DFT results

PBE+D3(BJ) gives LiPO2 in P3m1 (remark: without LO-TO splitting) a highest optical phonon frequency at Γ of 962 cm^-1.

PET-OMat-S (machine-learned potential) gives RuCoB2 in I-4m2 (remark: without LO-TO splitting) a highest optical phonon frequency at Γ of 701 cm^-1.

PBEsol predicts that L12 TiCo3 in Pm-3m (remark: without LO-TO splitting) has a highest optical phonon frequency at Γ of 299 cm^-1.

r²SCAN gives CsCl-type CsI in Pm-3m (remark: without LO-TO splitting) a highest optical phonon frequency at Γ of 58 cm^-1. When it is measured, the highest zone-centre phonon is 63.71 cm⁻¹ (measured phonon dispersion).

PET-OMat-S (machine-learned potential) predicts that Pt3W in I4/mmm, No. 139 (-2.25% biaxial strain parallel to (001)) (remark: without LO-TO splitting) has a highest optical phonon frequency at Γ of 194 cm^-1.

SevenNet-0 (machine-learned potential) gives N4SiZr2 in R3m, No. 160 (remark: without LO-TO splitting) a highest optical phonon frequency at Γ of 833 cm^-1.

MACE-MPA-0 (machine-learned potential) gives CdGeLa2O6 in P4/mmm, No. 123 (remark: without LO-TO splitting) a highest optical phonon frequency at Γ of 788 cm^-1.

BLYP predicts that AuZn in Pm-3m, No. 221 (at the lattice parameters of MnZn) (remark: without LO-TO splitting) has a highest optical phonon frequency at Γ of 185 cm^-1.

r²SCAN gives ordered ZnS0.5Se0.5 in Pmn2_1, No. 31 (remark: without LO-TO splitting) a highest optical phonon frequency at Γ of 319 cm^-1.

rev-vdW-DF2 gives MoSTe in R3m, No. 160 (+3.6% (0001) biaxial strain, out-of-plane dimension fixed) (remark: without LO-TO splitting) a highest optical phonon frequency at Γ of 377 cm^-1.

PBE predicts that β-Si3N4 in P63/m (remark: without LO-TO splitting) has a highest optical phonon frequency at Γ of 1027 cm^-1. Experimentally, it has a highest zone-centre phonon of 1047 cm⁻¹ (Raman).

MACE-MPA-0 (machine-learned potential) gives yttrium nitride in P6_3/mmc, No. 194 (remark: without LO-TO splitting) a highest optical phonon frequency at Γ of 406 cm^-1.

revPBE predicts that A-type yttrium oxide (remark: without LO-TO splitting) has a highest optical phonon frequency at Γ of 472 cm^-1. Experiment gives Y2O3 (Ia-3) a highest zone-centre phonon of 592 cm⁻¹ (powder, Raman).

PET-MAD-S 1.6 (machine-learned potential) predicts that LiPb in P-6m2, No. 187 (remark: without LO-TO splitting) has a highest optical phonon frequency at Γ of 336 cm^-1.

MACE-MPA-0 (machine-learned potential) predicts that ordered W0.5Mo0.5N in P3m1, No. 156 (under uniaxial strain of +2.25% in the [0001] direction, other dimensions fixed) (remark: without LO-TO splitting) has a highest optical phonon frequency at Γ of 504 cm^-1.

PET-OMat-S (machine-learned potential) gives C6Si5Sn in R3, No. 146 (remark: without LO-TO splitting) a highest optical phonon frequency at Γ of 837 cm^-1.

MACE-MPA-0 (machine-learned potential) gives Ta3Nb3CN5 in Cm (remark: without LO-TO splitting) a highest optical phonon frequency at Γ of 634 cm^-1.

MACE-MPA-0 (machine-learned potential) gives Al2InO6Sc in R3, No. 146 (-1% biaxial strain parallel to (11-20)) (remark: without LO-TO splitting) a highest optical phonon frequency at Γ of 683 cm^-1.

Tersoff (force field) gives wurtzite SiGe in P63mc (remark: without LO-TO splitting) a highest optical phonon frequency at Γ of 447 cm^-1. As measured, Si0.5Ge0.5 (diamond-type random alloy, Fd-3m) has a highest zone-centre phonon of 490 cm⁻¹ (film, 300 K, Raman scattering).

PBE+D3(BJ) gives iron(II) sulfide in P4/nmm, No. 129 (remark: without LO-TO splitting) a highest optical phonon frequency at Γ of 419 cm^-1.

MACE-MPA-0 (machine-learned potential) gives Hf2Zr2C3N in R3m (remark: without LO-TO splitting) a highest optical phonon frequency at Γ of 646 cm^-1.

GFN1-xTB (tight binding) predicts that ordered Sn0.25Ge0.75 in P3m1, No. 156 (remark: without LO-TO splitting) has a highest optical phonon frequency at Γ of 240 cm^-1.

PBEsol gives CNTaTi in P4/mmm, No. 123 (remark: without LO-TO splitting) a highest optical phonon frequency at Γ of 634 cm^-1.

r²SCAN gives luzonite Ga3AlAs4 in P-43m (remark: without LO-TO splitting) a highest optical phonon frequency at Γ of 360 cm^-1.